Ag2 Pt3 Ti1 (space group #65); WC; density of states within about 0.2 eV of the Fermi energy 0.443 states/eV per atom
Pb2 Sr1 Te3 (space group #164); HSE; lattice parameter along the a axis 4.653 Å; c 11.43 Å; mass per unit volume 6.857 g cm⁻³; avg. NN distance rNN 3.283 Å
Au1 Ge3 Sr1 (space group #107); BEEF-vdW; cell volume per atom 23.0 Å³/atom
Cd1 F4 Pb1 (space group #123); GGA-PBEsol (remark: doubtful: two programs disagree under PBEsol); isotropic aggregate VS 1.837 km/s; θD^el 250.6 K
W4Ir3RhCo2 (space group C2); r²SCAN (remark: doubtful); density of states within about 0.2 eV of the Fermi energy 0.777 states/eV per atom
Co1 Ge4 Pt3 (space group #6); PET-OMat-S (machine-learned potential); lowest Γ-point phonon frequency excluding acoustic modes (imaginary reported as negative) 59.36 cm⁻¹
La4ScSbSe2 (space group P2/m); AM05; density of states within about 0.2 eV of the Fermi energy 1.161 states/eV per atom
Nb1 Ru3 (space group #139); r²SCAN; spectral reflectance at 589 nm 67.38 %; real part of the complex refractive index at 589 nm 3.676; optical constant k at λ = 589 nm 4.818; real part of the complex refractive index at 193 nm 0.977; optical constant k at λ = 193 nm 2.710
Be1 Cd3 Se2 Te2 (space group #25); PET-MAD-S 1.6 (machine-learned potential); cell volume per atom 28.6 Å³/atom
C6H10N22O4 (space group #2), pressurized to 1.5 GPa; DFT-LDA; cell volume per atom 8.5 Å³/atom; vs expt.: C6H10N22O4 (P-1) at ambient pressure: volume = 10.11 Å³/atom (173 K, diffraction)
C6H4ClNO (space group #4); r²SCAN+D3(BJ); shortest N–neighbor distance in the first coordination shell 1.220 Å; maximum first-shell bond length around nitrogen 1.220 Å
Ag3 Cu1 S8 Si2 Zn2 (space group #1), under uniaxial strain of +2% in the [010] direction; r²SCAN; harmonic average of the effective mass of holes over crystal directions 0.942 m₀; E_strain 1.628 meV/atom; σ (uniaxial, tension positive) 1.334 GPa
Pb1 Se1 Sn1 Te1 (space group #25), -1.5% axial strain along [100] at fixed cross-section; CAM-B3LYP; calculated smallest valence-to-conduction band gap at the same k-point 2.691 eV
Hf4N3 (space group R-3m), -1.5% biaxial strain in the (0001) plane; MACE-MPA-0 (machine-learned potential); E_strain 7.997 meV/atom; avg. in-plane stress (+ = tension) -6.518 GPa
Co1 Pt3 (space group #221), magnetic configuration: parallel; GGA-PBEsol; lattice parameter along the a axis 3.829 Å; mass per unit volume 19.06 g cm⁻³; avg. NN distance rNN 2.707 Å; vs expt.: Co1 Pt3 (Cu3Au (L1_2) type, Pm-3m): a = 3.831 Å (ordered at 700 C)
BaAg2SnSe3Te (space group P1), -3% biaxial strain in the (001) plane; r²SCAN; strong-absorption onset (α = 10 μm⁻¹) 2.031 eV; spectral reflectance at 589 nm 29.64 %; real part of the complex refractive index at 589 nm 3.299; optical constant k at λ = 589 nm 0.524; real part of the complex refractive index at 193 nm 1.731; optical constant k at λ = 193 nm 1.957
Cd1 Mg2 O4 Zn1 (space group #156), (0001) biaxial strain, ε = -1.2%; rSCAN; harmonic average of the effective mass of holes over crystal directions 1.093 m₀
Mg1 Pb2 S4 Zn1 (space group #6); DSH; calculated smallest valence-to-conduction band gap at the same k-point 3.525 eV
L12 Pt3Ag; GGA-PBEsol; cell volume per atom 15.3 Å³/atom; vs expt.: volume = 14.83 Å³/atom (diffraction)
Y3Pd2Al7 (space group R-3m), +2% uniaxial strain along [0001], other dimensions held; r²SCAN; avg. NN distance rNN 2.764 Å; shortest Pd–neighbor distance in the first coordination shell 2.590 Å; maximum first-shell bond length around palladium 2.650 Å
Bi3 Cs4 Tl1 (space group #25); r²SCAN; cell volume per atom 52.1 Å³/atom
Bi4 La3 Pt3 (space group #220), (001) biaxial strain, ε = -1%; GGA-PBEsol; cell volume per atom 25.6 Å³/atom
Hg1 Se1 Te3 Zn3 (space group #38); DFT-LDA (remark: doubtful: it includes the strain energy of another functional's geometry); formation energy per atom -0.33 eV atom⁻¹
Ruddlesden-Popper strontium orthostannate (space group #139), under uniaxial strain of -3% in the [110] direction; GGA-PBEsol; calculated bandgap energy 2.98 eV; vs expt.: unstrained Sr2SnO4 (Cmce): optical gap = 4.6 eV (roughly, at an unstated temperature, by optical absorption)
Ga2 Mg2 O2 Se3 (space group #164); r²SCAN+D3(BJ); stiffness matrix element C44 8.24 GPa
As4 B5 Sb1 (space group #160); r²SCAN; average electron effective mass 0.29 m₀
ScPt2Si2 (space group I4/mmm), on the lattice of TbPt2Si2; GGA-PBEsol; avg. NN distance rNN 2.528 Å; mean Sc-site bond distance (CN = 16) 3.176 Å
Hf2Zr2NbS10 (space group P3m1), at 2 GPa; OFR2; density of states within about 0.4 eV of the Fermi energy 0.209 states/eV per atom
simple cubic silicon, (001) biaxial strain, ε = +1.5%; AM05 (remark: doubtful: the k-mesh, or the interpolation on it, may be too coarse); E_strain 7.450 meV/atom; avg. in-plane stress (+ = tension) 4.371 GPa
Ag2 Ba1 Cu2 Eu1 Ge4 (space group #21), +2% axial strain along [001] at fixed cross-section; HSE (remark: doubtful); density of states within about 0.2 eV of the Fermi energy 0.308 states/eV per atom
C3H9ClSi (space group #11), pressurized to 8 GPa; HSE06+D3; calculated smallest valence-to-conduction band gap at the same k-point 7.558 eV; harmonic average of the effective mass of holes over crystal directions 1.258 m₀
Ag2 Al1 Ga4 In1 La2 (space group #25); r²SCAN; density of states within about 0.2 eV of the Fermi energy 0.279 states/eV per atom; Hill-averaged shear modulus GH 38.64 GPa; aggregate Young's modulus Y (VRH) 99.47 GPa; νH 0.287; polycrystalline longitudinal sound velocity 4.277 km/s; isotropic aggregate VS 2.337 km/s